Formula & Symmetry & System & experimental value & Theory & Remark & Computed energy gap [eV] \\
\hline
C2H8N4O3 & P21/c & pressure: 1 GPa & - & DSH & - & 9.3 \\
CSe2 & P42/mnm & at 2 GPa & - & HSE06 & - & 2.2 \\
PbSiGe2 & Amm2 & uniaxial strain ε = +1.6% along [100] & - & HSE06 & - & 0.0 \\
Mg2ZrRu4Ge & P4/mmm & - & - & PBEsol+DMFT & - & 0.0 \\
CaRhAs & P213 & - & - & WC & - & 0.0 \\
VIrRhCo & Pmmm & pressure: 4 GPa & - & HSE06 & - & 0.0 \\
CuGaSi2O6 & R3 & -2% (0001) biaxial strain & - & HSE06 & - & 2.6 \\
CeRhIn & P-62m & -0.75% (0001) biaxial strain & - & r2SCAN & - & 0.0 \\
PtTe2 & Pnma & - & PtTe2 (1T monolayer, P-3m1): band gap = 0.51 eV (monolayer, film, scanning tunneling spectroscopy) & v2-sregTM & - & 0.0 \\
NiAs-type NbS & P63/mmc & -3% uniaxial strain along [1-100] & - & LAK & - & 0.0 \\
CaSc2FeSe6 & R-3 & - & - & HSE06 & - & 0.0 \\
Mg2NiGaO6 & R3 & constrained to the Mg2PtGaO6 lattice & - & PBEsol+DMFT & - & 0.0 \\
Pb3Cd2S2Te3 & Cm & constrained to the Pb3Zn2S2Te3 lattice & - & r2SCAN & - & 0.4 \\
TaW3S4Se4 & Imm2 & -2.4% biaxial strain parallel to (010), zero out-of-plane strain & - & GFN1-xTB (tight binding) & - & 0.0 \\
LaCoSi & P4/nmm & - & - & WC & - & 0.0 \\
Y4RuNi3 & I4/mmm & -1.5% (001) biaxial strain & - & PBEsol & - & 0.0 \\
ThCu2Sb2 & P-3m1 & +2.25% biaxial strain parallel to (0001), zero out-of-plane strain & - & HSE06 & - & 0.0 \\
CuIn2Bi & R3m & pressure: 6 GPa & - & HSE06 & - & 0.0 \\
Sc3CoAg2 & Cmmm & +2.4% (001) biaxial strain & - & HISS & - & 0.0 \\
Ti2Co3Ir & R-3m & sheared by +1.12% between the [11-20] and [0001] axes & - & PBEsol & - & 0.0 \\
NaS & Cmce & - & - & HSE06 & doubtful: it relaxed to a cell whose proportions differ from the given one's by over 8% & 2.9 \\
InS & Pnnm & uniaxial strain ε = -1.5% along [100] & unstrained InS (orthorhombic, Pnnm): band gap = 2.07 eV (4.2 K) & HSE06 & - & 2.4 \\
KAuCl4 & P21/c & - & - & HSE06@PBE & - & 2.8 \\
α-Sr2VO4 & I4/mmm & -1.5% biaxial strain parallel to (100), zero out-of-plane strain & Sr2VO4 (I4/mmm): band gap = 0.2 eV (film, optical conductivity) & OFR2 & - & 0.0 \\
K2ZrF6 & P-62m & constrained to the K2UF6 lattice & - & HSE06 & - & 8.6 \\
Sr4AuAg3 & Pmm2 & on the lattice of Sr4AuZn3 & - & HSE06 & - & 0.0 \\
NaCdCl3 & R-3 & - & - & DD-PBE0 & - & 6.6 \\
NbPdNi2Si4 & Pm & - & - & HSE06 & - & 0.0 \\
C12H12S4 & P21/c & pressure: 2 GPa & - & r²SCANh & - & 2.0 \\
Na2SnCl4 & Cmmm & - & - & DD-RSH-CAM & - & 5.0 \\
Ti3Ta2AlC2 & P3m1 & constrained to the Zr3Ta2AlC2 lattice & - & HSE06 & - & 0.0 \\
Eu2Co3RuSi4 & C222 & uniaxial strain ε = +3% along [010] & - & r2SCAN & - & 0.0 \\